Computed values

ordered In0.5Ga0.5S [No. 160] was studied in PET-OMat-S+D3(BJ) (machine-learned potential), where its bulk modulus equals 33 GPa.
Within DFT-PBEsol, petedunnite (ZnCaSi2O6) [No. 15] is found to have a formation energy of -2.72 eV/atom.
Cd3S2Se [P2/m] (-0.8% biaxial strain in the (001) plane) was studied in PBE+rVV10L, where its density of states within about 0.4 eV of the Fermi level equals 0.094 states/eV per atom.
yttrium niobate [No. 115] was studied in DFT-PBEsol (remark: doubtful), where its electron effective mass equals 0.60 m_e.
Hg3Cd3S4Se2 [No. 8] (uniaxial [100] strain of +0.8%) was studied in DFT-PBEsol, where its energy relative to the unstrained cell equals 0.231 meV/atom and its uniaxial stress, positive in tension equals 0.360 GPa.
Within DFT-PBE, Ge2SbInO5 [No. 156] is found to have a calculated band gap of 0.00 eV.
Within MS2, HfWMo2N4 [P3m1] is found to have a density of states within about 0.2 eV of the Fermi level of 0.352 states/eV per atom.
HfSiGe2 [No. 156] was studied in LAK (remark: doubtful: it includes the strain energy of another functional's geometry), where its formation energy equals 0.29 eV/atom.
yttrium orthoaluminate [No. 140] was studied in DFT-r2SCAN (remark: doubtful), where its hole mass (harmonic mean over directions) equals 1.917 m_e.
Within DFT-PBEsol, Co3Rh2Ir [No. 8] is found to have a volume of 12.2 Å³/atom.
Within revPBE, vacancy-ordered double perovskite cesium hexabromostannate is found to have a shear modulus (Hill average) of 2.52 GPa, a Young's modulus (Hill average) of 6.43 GPa, an elastic constant C11 of 7.63 GPa, an elastic constant C12 of 3.29 GPa and an elastic constant C44 of 2.79 GPa.
Within MACE-MPA-0 (machine-learned potential), SnGa4O8 [No. 12] (+1.5% biaxial strain parallel to (100)) is found to have a volume of 12.2 Å³/atom.
Within DFT-PBE, Pb4SSe2Te [No. 160] (-1% biaxial strain parallel to (0001)) is found to have a strain normal to the (0001) plane of 1.014 %.
ordered Ge0.5Si0.5O2 [No. 216] was studied in DFT-PBEsol (remark: doubtful), where its hole mass (harmonic mean over directions) equals 1.673 m_e.
Within MACE-MPA-0 (machine-learned potential), Mn3B [Cmcm] is found to have a volume of 9.5 Å³/atom.
SbPO5 [C2/c] (+2.4% shear strain between [010] and [100]) was studied in DFT (LDA), where its mean distance to the nearest neighbour equals 1.644 Å, its shortest distance from Sb to its first shell of neighbours equals 1.915 Å and its longest distance from Sb to its first shell of neighbours equals 2.007 Å.
Within SevenNet-0 (machine-learned potential), FeNiB2 [Amm2] (+2.25% shear strain between [001] and [010]) is found to have an energy relative to the unstrained cell of 0.994 meV/atom and a shear stress of 1.777 GPa.
VCr2As2I2 [No. 12] (uniaxial [001] strain of +0.8%) was studied in DFT-PBEsol, where its longest distance from As to its first shell of neighbours equals 2.496 Å and its mean transverse strain equals -0.160 %.
ordered GaP0.2As0.8 [No. 82] was studied in DFT-PBE, where its hole mass (harmonic mean over directions) equals 0.071 m_e.
GaYSb2 [P3m1] was studied in GW (G₀W₀@PBE), where its calculated band gap equals 0.49 eV.
CsCl-type cesium hydride (+0.75% shear, axes [110] and [001]) was studied in DFT-PBE (remark: without LO-TO splitting), where its highest zone-center phonon equals 295 cm-1.
Within DFT (LDA), AlTlPAs [No. 160] is found to have a volume of 24.2 Å³/atom.
Within PET-OMAD-S (machine-learned potential), W2ZnMgO8 [No. 3] (under biaxial strain of +3% in the (001) plane, other dimensions fixed) is found to have an energy relative to the unstrained cell of 17.17 meV/atom and a mean in-plane stress, positive in tension of 7.580 GPa.
FeVO4 [Cmcm] was studied in AM05+U (remark: not the ground state), where its largest spin moment on one atom equals 4.273 μB. Measurements on FeVO4 (P-1) find an ordered moment of 4.51 μB (for Fe, the largest of three sites, along the ellipse's major axis, at 2 K, by neutron diffraction).
ZrMg4SiO8 [No. 12] was studied in DFT-PBEsol (remark: doubtful), where its hole mass (harmonic mean over directions) equals 3.284 m_e.
Zr2PbBaO6 [No. 123] (under uniaxial strain of +1.6% in the [001] direction, other dimensions fixed) was studied in DFT-PBEsol, where its mean distance to the nearest neighbour equals 2.261 Å, its shortest distance from Zr to its first shell of neighbours equals 2.082 Å and its longest distance from Zr to its first shell of neighbours equals 2.136 Å.
SnMgSiO5 [No. 38] (uniaxial [001] strain of +2.4%) was studied in DFT-r2SCAN, where its volume equals 11.2 Å³/atom.
Within mBJ, SnHf2SiO8 [No. 35] (under biaxial strain of +1.5% in the (010) plane, other dimensions fixed) is found to have a hole mass (harmonic mean over directions) of 2.485 m_e.
Within WC, Ti2WHfO8 [No. 44] (uniaxial [010] strain of -2.4%) (remark: doubtful: the average over energy may be far from the value at the Fermi level itself, and can even change the other way) is found to have a density of states within about 0.4 eV of the Fermi level of 0.463 states/eV per atom and a spin polarisation near the Fermi level of 40.72 %.
Within DFT-PBE, Al4As3Sb [R3m] (at 2 GPa) is found to have a hole mass (harmonic mean over directions) of 0.258 m_e.
Sn3TiS4Se4 [No. 12] (uniaxial [001] strain of +2.4%) was studied in DFT-PBEsol, where its volume equals 24.0 Å³/atom.
Within DFT-r2SCAN, BiLiI4 [No. 74] (+0.5% biaxial strain parallel to (001)) is found to have an electron effective mass of 0.40 m_e.